Calculated properties

When CoFe₃Li₄O₈ in R-3m, #166 is calculated with vdW-DF-C09 (remark: doubtful: it includes the strain energy of another functional's geometry), the ΔH_f is -1.73 eV/atom.
We ran GGA-PBEsol on CoRu in P2/m, #10 and found that its mass per unit volume is 11.30 g/cm^3, its mean nearest-neighbour (NN) spacing is 2.517 Å, its cell parameter a is 4.385 Å, its b is 2.569 Å, its cell parameter along the c axis is 8.473 Å and its conventional unit cell angle β is 99.92 deg.
When AsB₂N in P-3m1, #164 (on the lattice of B2NP) is calculated with vdW-DF-C09, the density of states within about 0.2 eV of the Fermi energy is 0.238 states/eV per atom.
When La3YO6 in P3m1 (-3% uniaxial strain along [1-100], other dimensions held) is calculated with revPBE, the CBM effective mass is 1.58 m_e.
We ran GGA-PBEsol on Br₃CsV in P6₃/mmc, #194 (+1.5% biaxial strain in the (10-10) plane) (remark: not the ground state) and found that its magnetic moment per atom is 0.60 μ_B/atom.
We ran GGA-PBE on wurtzite InSb in P6₃mc, #186 and found that its volume is 36.4 Å3/atom. Experiment gives InSb (F-43m) a volume of 33.85 Å³/atom (diffraction).
We ran GGA-PBEsol on MnScSi in P-62m, #189 (spins alternating (0001) planes) and found that its volume is 15.1 Å3/atom.
When AlSe₃Y in R32, #155 (-2% biaxial strain in the (0001) plane) is calculated with GGA-PBEsol, the ε_zz (z normal to the (0001) plane) is 2.107 %.